## monoclinic S2Sr (#15), Cl replacing S, sublattice concentration 1/16
hybrid DFT (HSE06) results
remark: doubtful
theoretical largest energy gap near the Fermi level: 1.132 eV
total spin magnetic moment of the cell: 0.000 μB
maximum atom-resolved spin moment: 0.000 μB
observed: S2Sr (C2/c): band gap 2.47 eV (nanostructure, diffuse reflectance)

## orthorhombic AgS4YZr (#74), Cl replacing S (next to 1 Ag, 2 Y and 1 Zr), sublattice concentration 1/16
hybrid DFT (HSE06) results
remark: doubtful: the k-mesh, or the interpolation on it, may be too coarse
theoretical largest energy gap near the Fermi level: 1.464 eV

## In6AlP7 (C2)
hybrid DFT (HSE06) results
theoretical largest energy gap near the Fermi level: 1.716 eV
theoretical energy gap between occupied and unoccupied states: 1.716 eV

## KInCl3 (R-3)
HISS results
theoretical largest energy gap near the Fermi level: 3.728 eV
theoretical energy gap between occupied and unoccupied states: 3.728 eV

## α-AlH4Na
DFT (r2SCAN) results
theoretical largest energy gap near the Fermi level: 5.208 eV
theoretical energy gap between occupied and unoccupied states: 5.208 eV

## Ba8BO15 (Cm)
LC-ωPBE results
remark: doubtful
theoretical largest energy gap near the Fermi level: 5.578 eV

## orthorhombic AgAlO2
AM05 results
theoretical largest energy gap near the Fermi level: 0.836 eV
theoretical energy gap between occupied and unoccupied states: 0.836 eV
observed: band gap 2.95 eV (powder)

## triclinic BiCrS3 (#2), Ti replacing Bi, sublattice concentration 1/6
TASK results
theoretical largest energy gap near the Fermi level: 0.241 eV
theoretical energy gap between occupied and unoccupied states: 0.241 eV

## orthorhombic OSY (#64)
RS-DDH results
theoretical largest energy gap near the Fermi level: 2.439 eV
theoretical energy gap between occupied and unoccupied states: 2.439 eV

## tetragonal Cd2HgMgS4 (#121)
hybrid DFT (HSE06) results
theoretical largest energy gap near the Fermi level: 2.174 eV
theoretical energy gap between occupied and unoccupied states: 2.174 eV

## Y5ScN6 (C2/m), La substituting for Y (site 3 of 3), 1 in 15
rVV10 results
theoretical largest energy gap near the Fermi level: 0.267 eV
theoretical energy gap between occupied and unoccupied states: 0.267 eV

## tetragonal GeO8Si2Sn (#81), neutral antisite Sn on the Si sublattice, 24-site supercell
r2SCAN+D3(BJ)-ATM results
theoretical largest energy gap near the Fermi level: 3.933 eV
theoretical energy gap between occupied and unoccupied states: 3.933 eV